Calculated properties

1. KLaO2 [P63/mmc]: BEEF-vdW volume 19.4 Å³ per atom; vs experiment: KLaO2 (R-3m): volume 18.49 Å³/atom (diffraction)
2. ZrRuNiZn [F-43m]: BEEF-vdW (remark: without LO-TO splitting) highest zone-center phonon 202 cm⁻¹
3. ordered HfS0.5Se0.5Te [P3m1]: HSEsol (remark: doubtful) computed band gap 0.27 eV
4. BaSrCdSb2 [Cmc21]: hybrid DFT (HSE06) volume 35.7 Å³ per atom